Computed values

GGA-PBE predicts that GeSn2N4 in Pm has a volume of 15.3 Å3/atom. GFN1-xTB (tight binding) gives SnGeC6 in P-42m a volume of 8.9 Å3/atom. When AlN (P63mc) is measured, the volume is 10.43 Å³/atom (diffraction). r²SCAN+D3(BJ) predicts that w-aluminium nitride has a volume of 10.4 Å3/atom. r²SCAN gives MoN2W in P6_3/mmc a volume of 10.1 Å3/atom. Experimentally, Zn2V2O7 (C2/m) at ambient pressure has a volume of 12.71 Å³/atom (diffraction). CHGNet 0.3.0+D3(BJ) (machine-learned potential) gives β-zinc pyrovanadate in C2/m (at 6 GPa) a volume of 11.7 Å3/atom. PET-OMat-S (machine-learned potential) predicts that CuZnInSb2 in Pmmm (at 6 GPa) has a volume of 21.5 Å3/atom. MACE-MPA-0 (machine-learned potential) gives Ni7PtSi8 in Cm ([010] axis strained uniaxially by -3%) a volume of 12.4 Å3/atom. In the lab, unstrained Sn3Th (Pm-3m) shows a volume of 26.31 Å³/atom (diffraction). rSCAN predicts that AuCu3-type Sn3Th (ε_biax = -2% in the (001) plane) has a volume of 26.4 Å3/atom. GGA-PBE predicts that CoGa3Tm in Cmcm has a volume of 17.2 Å3/atom. AM05 gives manganese bismuthide in P6_3/mmc (ε_biax = -0.75% in the (11-20) plane) a volume of 21.6 Å3/atom. In experiments on VN (Fm-3m), the volume is 8.77 Å³/atom (diffraction). GGA-PBEsol predicts that rocksalt vanadium(III) nitride has a volume of 8.5 Å3/atom. PET-OMat-S (machine-learned potential) predicts that BMnV in Fmmm has a volume of 9.6 Å3/atom.